First-principles data

BLYP+D4 gives Be2Mg2STe3 (Pmm2) an orientationally averaged effective hole mass (harmonic average) of 0.431 mₑ, a Hill-averaged shear modulus GH of 22.92 GPa, a Hill Young's modulus EH of 60.07 GPa, a Poisson's ratio νH in the Hill approximation of 0.311 and a polycrystalline longitudinal sound velocity of 4.528 km s⁻¹. DFT-HSE06 gives SnSi7 (Cm) (-1.6% biaxial strain in the (001) plane) (remark: without LO-TO splitting) a top zone-centre optical mode of 529 1/cm. vdW-DF3-opt1 gives In2BiP (P-4m2) (remark: doubtful: it includes the strain energy of another functional's geometry) a mixing energy relative to InP and InBi in the F-43m structure of 75.60 meV/atom. PET-OMat-S (machine-learned potential) predicts that HfNb2N (P4/nmm) has a V/N of 15 Å³/atom. optB88-vdW gives antiperovskite Ni3ZnC (ε_biax = -0.8% in the (001) plane) a V/N of 11 Å³/atom. DFT-HSE06 predicts that ZrMo5C6 (P4/mmm) has a computed VBM–CBM gap of 0.0 eV. DFT (LDA) predicts that KAg2Cl3 (Immm) has an electron band mass of 0.33 mₑ. HSE06+D3 predicts that Mg2Al2S3Te2 (P-3m1) (-2.4% biaxial strain in the (0001) plane) (remark: without LO-TO splitting) has a top zone-centre optical mode of 586 1/cm. r²SCAN+D3(BJ) gives ordered Ge0.5Sn0.5S1.5Te0.5 (P3m1) (-1.5% biaxial strain in (0001), no Poisson relaxation) a mean NN distance of 2.558 angstrom, a minimum first-shell distance around Sn of 2.539 angstrom and a maximum distance from Sn to its first-shell neighbors of 2.539 angstrom. LC-ωPBE predicts that ordered KNa0.5Li0.5Te (P-4m2) has a computed VBM–CBM gap of 7.7 eV. PET-OMAD-S (machine-learned potential) predicts that HgCd2S2Se (R3m) has a Hill-averaged shear modulus GH of 15.34 GPa, a Hill Young's modulus EH of 42.16 GPa, a C11 of 77.49 GPa, a C12 of 47.35 GPa, a C13 of 41.46 GPa and a C33 of 88.00 GPa. DFT-HSE06 predicts that NiAlAs (F-43m) has an incompressibility of 132 GPa. DFT-HSE06 predicts that VNbCSn (P-3m1) has a computed VBM–CBM gap of 0.0 eV. DFT-PBEsol predicts that Mo8NbW (P-1) has a V/N of 16 Å³/atom. DFT-HSE06 gives CsRb2AgF4 (Imm2) a computed VBM–CBM gap of 4.0 eV. DFT-PBEsol predicts that CaCuPN (P4/nmm) has an incompressibility of 111 GPa. r²SCAN+D3(BJ) predicts that monoclinic SiAs (at 6 gigapascals) has a lowest ω_opt(Γ) (< 0 if imaginary) of 69.38 1/cm. r²SCAN+D3(BJ) predicts that ordered HgGaSe1.5Te0.5 (R3m) has a ρ of 6.415 g/cc, a mean NN distance of 2.540 angstrom, an a-axis length of 4.209 angstrom, a length of lattice vector c of 45.81 angstrom and a mean distance d_avg of the 4 nearest atoms from the Hg site of 2.668 angstrom. AM05 gives TaWSi2C4 (P3m1) a V/N of 12 Å³/atom. DFT-PBEsol predicts that CaBi2 (Cmcm) (remark: without LO-TO splitting) has a top zone-centre optical mode of 173 1/cm. rVV10 predicts that As4Se3 (R-3m) (at 1.5 GPa) has a lowest ω_opt(Γ) (< 0 if imaginary) of 33.72 1/cm. DFT-PBEsol gives ScPdSi (P-62m) a near-Fermi-level density of states (DOS, window half-width ≈ 0.2 eV) of 0.554 states/eV per atom, a Hill-averaged shear modulus GH of 72.55 GPa, a Hill Young's modulus EH of 186.6 GPa, a C11 of 237.4 GPa, a C12 of 78.86 GPa and a C13 of 118.0 GPa. In experiments on CdTe (F-43m), the highest zone-centre phonon is 141 cm⁻¹ (Raman scattering). DFT-PBEsol gives CdTe (Pmmn) (remark: without LO-TO splitting) a top zone-centre optical mode of 168 1/cm. PET-OMat-S (machine-learned potential) predicts that Ni7Ge (Fm-3m) (ε_biax = +3.6% in the (001) plane) has a V/N of 11 Å³/atom.